DFT results

titanium (Ti) in Fm-3m, (110) surface plane, 8.6 Å thin film; rev-vdW-DF2; work function 3.4 eV [experimental value: Ti (P63/mmc): work function = 4.16 eV (thermionic)]
HfSe₆TaZr, sheet; DFT-PBE; work function 5.0 eV
B2 CuPd, (110) surface plane, 12.8 Å thin film; DFT-r2SCAN; work function 5.0 eV
CuO₂Sn in P4mm, sheet, 2-layer slab; optB86b-vdW+U; work function 5.5 eV
GaTi₂, (10-10) film, ≈8 Å thick, Ga → Tl substitution at the outermost Ga sites; DFT-PBE; work function 4.1 eV
Al₅Co₂Rh₃ in C2/m, (100) surface plane, 18.0 Å thin film; DFT-r2SCAN; work function 4.5 eV
dhcp cobalt, (0001) surface plane, 9.9 Å thin film; AM05; work function 4.7 eV [experimental value: Co (hcp, P63/mmc): work function = 5.1 eV ((0001) face, 300 K, photoemission)]
Hf3SnSe8 in P-3m1, sheet, 1 layer; DFT-PBEsol; work function 5.7 eV
Au₃Cd₂ in C2/m, (001) surface plane, 4.7 Å thin film; PW91; work function 4.1 eV
Pt2GeSi in Pmc21, (010) surface, 6.1 Å film; DFT-r2SCAN; work function 4.8 eV
SeSiZn₃ in P3m1, sheet, 3-layer slab; r2SCAN+D3(BJ) (remark: doubtful); work function 4.7 eV
Mg₆SiSn₂ in Immm, (001) surface plane, 21.0 Å thin film; DFT (LDA); work function 4.0 eV
NbW₂ in Fmmm, (100) surface plane, 6.4 Å thin film; vdW-DF-cx; work function 4.3 eV
Ge2S3Se, Cl substituting for S (site 2 of 3) in a sheet, 1 in 18; DFT-PBE (remark: doubtful); work function 5.8 eV
niobium phosphide (NbP) in I4₁md, (110) surface plane, 4.7 Å thin film; PW91; work function 4.7 eV
Al₃Rh in Pm-3m, (111) surface plane, 13.3 Å thin film; DFT-PBEsol; work function 4.4 eV